Calculated properties

## 4H-CSi, interstitial H atom complexed with Si-site Ti
hybrid DFT (HSE06) results
binding energy (positive if they attract) (Fermi level at the valence band's top): 0.91 eV
binding energy (positive if they attract) (Fermi level at mid-gap): 0.91 eV
binding energy (positive if they attract) (Fermi level at the conduction band's bottom): 0.65 eV
binding energy (positive if they attract) (between neutral defects): 1.13 eV

## ordered AlSb0.75As0.25 (P-43m), Al-site Co
hybrid DFT (HSE06) results
transition level above valence band (0/-1): 0.14 eV
transition level below conduction band (0/-1): 1.30 eV

## CaAu2Si2 (I4/mmm), (101) surface, ending in Au over Si and, on the other side, ending in Ca over Au
DFT (r2SCAN) results
mean surface energy: 0.99 J/m²
mean tensile surface stress averaged over directions: 0.9 N/m

## Bi2Al4O9 (Pbam), (010) surface, ending in Bi (out of BiAl) over 2 O, Al (out of BiAl), O, O, Al2O, O, O, BiAl, 2 O, 2 O, BiAl and O
DFT (r2SCAN) results
surface energy: 0.86 J/m²

## Mg0.75Cr0.25O (Fm-3m), random alloy
hybrid DFT (HSE06) results
remark: The cell didn't keep the structure that is given, since it was strained by 5%, so its values are those of a distorted form
calculated band gap: 2.09 eV

## GeMg2S4 (Pnma), S-site F, 8d: 0.17, 0.52, 0.25
r2SCAN with HSE06 band edges results
remark: further charges may be stable
zero phonon line (hole capture at charge -1): 2.02 eV
relaxation energy (hole capture at charge -1): 0.88 eV
mean phonon energy (hole capture at charge -1): 30 meV
lower bound on the Huang Rhys factor (hole capture at charge -1): 29.9
classical barrier to nonradiative capture (hole capture at charge -1): 0.37 eV
emission peak if radiative (hole capture at charge -1): 1.14 eV

## BiGaTe (Cm)
r2SCAN+rVV10 results
formation energy: -0.19 eV per atom

## GeMn2S4 (Pnma), (1 0 0) surface plane, Mn-terminated, with 2 S beneath, from the bulk band edges
hybrid DFT (HSE06) results
electron affinity: 4.46 eV

## Cd2MgO4Zn (Imma), small electron polaron
DFT (r2SCAN) results
remark: no self-trapped carrier was found
trapping energy: 0.00 eV

## Gd3ScO (Pm-3m), (110) surface, ending in half a plane of Gd over GdScO
DFT (r2SCAN) results
outer atoms move out from slab middle (Gd): -0.11 Å

## GaGdZn (P63/mmc), (10-10) surface plane, terminated by a half-occupied layer of Gd, with ZnGa beneath
DFT (r2SCAN) results
work function: 2.69 eV

## F3Y (P-3c1), (10-10) surface plane, F-terminated, with YF, F and F beneath, from the bulk band edges
DFT (r2SCAN) results
electron affinity: -0.09 eV

## Dy0.042Al1.958O3 (R-3c), randomly substituted solid solution
DFT (r2SCAN) results
volume: 8.6 Å³ per atom

## CsHSO4 (P21/c), (100) surface, ending in O over O and Cs, from the bulk band edges
DFT (r2SCAN) results
electron affinity: 0.98 eV

## Al2N3Ti5 (R-3m)
DFT (r2SCAN) results
nearest neighbours (Ti–N): 2.07 Å
nearest neighbours (Al–Ti): 2.81 Å

## O9V2Zn4 (P21), native O interstitial
r2SCAN with HSE06 band edges results
transition level above valence band (+1/0): 0.80 eV
transition level below conduction band (+1/0): 3.19 eV
transition level above valence band (0/-1): 2.30 eV
transition level below conduction band (0/-1): 1.70 eV
transition level above valence band (-1/-2): 2.30 eV
transition level below conduction band (-1/-2): 1.69 eV

## wolframite-type GaO4Ta (P2/c), antisite Ga on the Ta sublattice, in the growth environment that most promotes this defect
r2SCAN with HSE06 band edges results
remark: further charges may be stable
formation energy with Fermi level in mid gap: 1.35 eV

## In3AlO6 (R-3), F on O's site, site 18f at 0.02 0.2 0.4
hybrid DFT (HSE06) results
remark: further charges may be stable
transition level above valence band (+1/0): 3.31 eV
transition level below conduction band (+1/0): 0.03 eV

## SiU3 (I4/mcm)
DFT (r2SCAN) results
volume: 19.1 Å³ per atom
measured: volume = 19.77 Å³/atom (diffraction)

## CaMnSn (P4/nmm), (101) surface, ending in Ca over Mn
DFT (r2SCAN) results
outer atoms move out from slab middle (Ca): -0.31 Å

## wurtzite GaN, Ga-site Zn complexed with Ga-site Mg
DFT (r2SCAN) results
transition level above valence band (0/-1): 0.16 eV
transition level above valence band (-1/-2): 0.72 eV

## CuPt-ordered GaAlAs2 (R3m), O on As's site, site 3a at 0 0 0.12, in the growth that favours it most
r2SCAN with HSE06 band edges results
remark: further charges may be stable
formation energy with Fermi level at valence band top (charge +1): 1.80 eV
formation energy with Fermi level at valence band top (charge 0): 2.94 eV
formation energy with Fermi level at valence band top (charge -1): 4.01 eV

## hexagonal Pd2Ge (P-62m), dilute Ga solute
DFT (r2SCAN) results
remark: it replaces Ge
heat of solution at saturation: 0.04 eV
change of volume: -0.3 Å³ per solute atom

## Y2In (P63/mmc), (10-10) surface, ending in YIn over 2 Y
DFT (r2SCAN) results
outer atoms move out from slab middle (Y): 0.04 Å
outer atoms move out from slab middle (In): -0.15 Å

## jeppeite (K2O13Ti6) (C2/m), (1 0 0) surface plane, terminated by a half-occupied layer of O, with K beneath
DFT (r2SCAN) results
filled surface states above valence top: 0.13 eV
tensile surface stress averaged over directions: -0.5 N/m

## InO6SbZn2 (R3), (11-20) surface plane, O-terminated, with 2 O beneath, from the bulk band edges
DFT (r2SCAN) results
ionization potential: 7.54 eV

## HgCd7Te8 (F-43m), Te on Hg's site, in the growth that favours it most
r2SCAN+rVV10 with HSE06 band edges results
remark: further charges may be stable
formation energy with Fermi level in mid gap: 1.44 eV

## LiNbO3-type LiO3Ta, Ta-site W
DD-RSH-CAM results
zero phonon line (hole capture at charge 0): 4.57 eV
relaxation energy (hole capture at charge 0): 1.25 eV
mean phonon energy (hole capture at charge 0): 93 meV
lower bound on the Huang Rhys factor (hole capture at charge 0): 13.5
classical barrier to nonradiative capture (hole capture at charge 0): 2.19 eV
emission peak if radiative (hole capture at charge 0): 3.32 eV

## As2O4Sr (C2/m)
r2SCAN+rVV10 results
formation energy: -1.95 eV per atom

## BaY2O4 (Pnma), (100) surface, ending in half a plane of Ba over O
DFT (r2SCAN) results
empty surface states below conduction bottom: 1.22 eV
tensile surface stress averaged over directions: 0.5 N/m

## rutile O2Sn (P42/mnm), Sc–vacancy pair moving on the Sn sublattice, 5- charge state
hybrid DFT (HSE06) results
remark: r2SCAN's barrier changed by -0.33 eV from the smaller supercell to the larger, so it may not be converged in the cell's size; The guest and the vacancy have formal charges of one sign, so they may repel, and be kept together only by the definition
migration barrier (in all three dimensions): 2.51 eV
top of the highest hop in which the guest moves: 2.51 eV

## F2O3Sr2Ti (P4/nmm), vacant O site, 4f position, fractional coordinates 0.75, 0.25, 0.29
r2SCAN with HSE06 band edges results
remark: further charges may be stable
transition level above valence band (+2/+1): 2.48 eV
transition level below conduction band (+2/+1): 1.48 eV
transition level above valence band (+1/0): 3.21 eV
transition level below conduction band (+1/0): 0.75 eV